Simulation summary

PbSn2Se2Te (space group P3m1)
functional: PBEsol
volume: 28.5 Å³ per atom

BaNiSb (space group P213)
functional: MACE-MPA-0 (machine-learned potential)
bulk modulus: 48 GPa

BaSrSH2 (space group C2/m)
functional: WC
bulk modulus: 42 GPa

Ag3SnSe4 (space group I-42m), Cu substituting for Ag (site 2 of 2), 1 in 12
functional: MACE-MPA-0 (machine-learned potential)
substitution energy: -0.22 eV

Rb2VSe5 (001) (space group C2), 9.8 Å slab
functional: PBEsol
remark: not the ground state
electron affinity: 3.91 eV

Sr2AgZn4Ga3 (space group P-4m2), neutral silver-on-gallium antisite (5-fold site), 30-atom supercell, referenced to the pure elements
functional: GAM
remark: doubtful: it includes the strain energy of another functional's geometry
formation energy: 0.44 eV

Ba3Sr2Ca (space group Cmmm), neutral barium-on-strontium antisite, 24-site supercell
functional: HSE06
density of states within about 0.4 eV of the Fermi level: 1.257 states/eV per atom

WMo3Se4Te4 (space group Cm), 2D sheet, 2-layer slab
functional: r²SCAN+D3(BJ)
remark: doubtful
ionization potential: 5.64 eV

InGaAl2O6 (space group R3m), Zn substituting for Ga, 1 in 4
functional: DD-RSH-CAM
theoretical widest gap near the Fermi level: 2.774 eV
theoretical gap between filled and empty levels: 2.676 eV
net spin moment of the cell: 1 μB
largest spin moment on one atom: 0.732 μB

Ti2TaNbC3 (space group R3m), (11-20) surface, 6.2 Å film
functional: BLYP
work function: 2.96 eV

MgTa3B8 (space group P6/mmm), neutral tantalum vacancy defect (site 2 of 2), 48-site supercell
functional: r²SCAN+SOC
density of states within about 0.4 eV of the Fermi level: 0.229 states/eV per atom

MgZnO2 (space group Pmm2), Ag substituting for Zn (site 2 of 3), 1 in 8
functional: r2SCAN
net spin moment of the cell: 1 μB
largest spin moment on one atom: 0.296 μB

Sr2ZnGa4Ge3 (space group P-4m2), neutral Ge-on-Ga antisite (site 3 of 3), 30-atom cell, from the pure elements
functional: HSE06
remark: doubtful: it includes the strain energy of another functional's geometry
formation energy: 0.38 eV

orthorhombic YInO3, gallium dopant on an indium site, sublattice concentration 1/8
functional: HSE06
theoretical widest gap near the Fermi level: 4.383 eV
theoretical gap between filled and empty levels: 4.383 eV
observed: undoped YInO3 (P63cm): band gap = 3.8 eV (powder, diffuse reflectance edge)

YPd4Ga8 (space group I4/mmm)
functional: PET-OMat-S (machine-learned potential)
bulk modulus: 101 GPa

Cs4TlCl5 (space group I4), (110) surface, 15.1 Å film
functional: PBEsol
ionization potential: 4.92 eV

LaCrSe3 (space group Pnma)
functional: r2SCAN
largest spin moment on one atom: 3.111 μB

AlSiO3 (space group P-31m)
functional: LDA
formation energy: -3.02 eV per atom

SrAu2Ag2 (space group I4/mmm), copper dopant on a silver site, sublattice concentration 1/10
functional: PBEsol
density of states within about 0.4 eV of the Fermi level: 0.342 states/eV per atom

Ti2SiAsTe2, neutral arsenic-on-titanium antisite in a sheet, 24-site supercell
functional: HSE06
density of states within about 0.4 eV of the Fermi level: 0.267 states/eV per atom

KIrS2 (space group P-3m1)
functional: PBEsol
elastic constant C13: 39.03 GPa
elastic constant C33: 111.5 GPa
elastic constant C44: 31.02 GPa
Poisson's ratio (Hill average): 0.273
longitudinal speed of sound in a polycrystal: 4.646 km/s
transverse speed of sound in a polycrystal: 2.598 km/s

Co2AuTe4 (space group I41/amd), Ni substituting for Co, 1 in 8
functional: optB88-vdW
density of states within about 0.4 eV of the Fermi level: 0.499 states/eV per atom

KMgH9C2O10 (space group P-1), neutral H interstitial, 46-atom cell
functional: r2SCAN
net spin moment of the cell: 1 μB

W2Mo4C5Si (space group P3m1), neutral silicon-on-molybdenum antisite (site 2 of 4), 48-atom supercell, referenced to the pure elements
functional: MACE-MPA-0 (machine-learned potential)
formation energy: 2.66 eV

2H-YCuO2 (space group P6_3/mmc), bismuth dopant on a copper site, sublattice concentration 1/8
functional: r2SCAN
substitution energy: 1.82 eV

TiCr2Pt9 (space group P4/mmm)
functional: PBEsol
density of states within about 0.4 eV of the Fermi level: 0.865 states/eV per atom
spin polarisation near the Fermi level: 52.94 %
largest spin moment on one atom: 2.830 μB

ZrSnSSe3 (space group Pmn21), sheet, 2 layers
functional: r²SCAN+D3(BJ)
cleavage energy: 0.31 J/m²

SbBO3 (space group P-1), 2D sheet, 1L
functional: HSE03
theoretical band gap: 4.35 eV

MgV4O10 (space group Amm2)
functional: PBEsol+DMFT
largest lasting moment of a d shell in the paramagnet: 1.019 μB
largest instantaneous moment of a d shell: 1.623 μB

Sn5Ge3Si4 (space group Pm), phosphorus dopant on a tin site (site 5 of 5), sublattice concentration 1/10
functional: LDA
density of states within about 0.4 eV of the Fermi level: 0.177 states/eV per atom

stannite Cu2HgGeS4 (space group I-42m), calcium dopant on a mercury site, sublattice concentration 1/4
functional: r2SCAN
lattice constant a: 5.583 Å
lattice constant c: 10.33 Å
mean distance from the doped site to its 4 nearest neighbours: 2.666 Å
change in volume per atom: 1.048 %

ScAuZnAl, (110)-oriented film, thickness of about 9 Å, with substitution of the outermost Zn by Li
functional: PBEsol
theoretical band gap: 0.00 eV